Calculations on MoSSe [P3m1] with rev-vdW-DF2 yield an elastic constant C44 of 12.63 GPa.

Calculations on InCo₆GaN₂ [P4/mmm, #123] with PET-OMat-S (machine-learned potential) yield an elastic constant C44 of 71.92 GPa.

With PET-OMAD-S (machine-learned potential), we obtain for ScInN₂ [P4̄m2, #115] an elastic constant C44 of 55.08 GPa.

Calculations on In2GaAs3 [P3m1] with GGA-PBE yield an elastic constant C44 of 25.19 GPa, a Poisson's ratio (Hill average) of 0.268, a Vickers hardness (empirical estimate) of 4.243 GPa, a longitudinal speed of sound in a polycrystal of 4.114 km/s, a transverse speed of sound in a polycrystal of 2.316 km/s and an elastic Debye temperature of 253.6 K.

Calculations on Ga₃ScMg₂O₈ [R3̄m, #166] with SevenNet-l3i5 (machine-learned potential) yield an elastic constant C44 of 57.83 GPa, a Poisson's ratio (Hill average) of 0.309, a longitudinal speed of sound in a polycrystal of 7.245 km/s, a transverse speed of sound in a polycrystal of 3.807 km/s and an elastic Debye temperature of 567.3 K.

Calculations on Ni₅Pt₆Mn [P4/mmm, #123] with PET-OMat-S (machine-learned potential) yield an elastic constant C44 of 115.4 GPa.

Calculations on 211 MAX phase AlNb₂C with PET-OMat-S (machine-learned potential) yield an elastic constant C44 of 119.9 GPa.

With MACE-MPA-0 (machine-learned potential), we obtain for MoLaKO₄ [P4/nmm, #129] an elastic constant C44 of 33.60 GPa, a Poisson's ratio (Hill average) of 0.306, a longitudinal speed of sound in a polycrystal of 4.955 km/s, a transverse speed of sound in a polycrystal of 2.618 km/s and an elastic Debye temperature of 347.1 K.

With PET-OMAD-S+D3(BJ) (machine-learned potential), we obtain for ε-GaSe an elastic constant C44 of 14.71 GPa. As measured, GaSe (P-6m2) has a C44 of 9 GPa (295 K, ultrasound).

Calculations on Cd₂Co₃Fe₃C₂ [P4mm, #99] with PET-OMat-S (machine-learned potential) yield an elastic constant C44 of 68.26 GPa, a Poisson's ratio (Hill average) of 0.302, a longitudinal speed of sound in a polycrystal of 5.718 km/s, a transverse speed of sound in a polycrystal of 3.047 km/s and an elastic Debye temperature of 449.7 K.

With GGA-PBEsol, we obtain for antiperovskite Co₃MgC an elastic constant C44 of 102.7 GPa, a largest spin moment on one atom of 0.371 μB, a Poisson's ratio (Hill average) of 0.260, a longitudinal speed of sound in a polycrystal of 7.518 km/s, a transverse speed of sound in a polycrystal of 4.285 km/s and an elastic Debye temperature of 650.2 K.

Calculations on AlInCdO₄ [R3m, #160] with MACE-MPA-0 (machine-learned potential) yield an elastic constant C44 of 30.21 GPa, a Poisson's ratio (Hill average) of 0.366, a longitudinal speed of sound in a polycrystal of 5.796 km/s, a transverse speed of sound in a polycrystal of 2.661 km/s and an elastic Debye temperature of 382.8 K.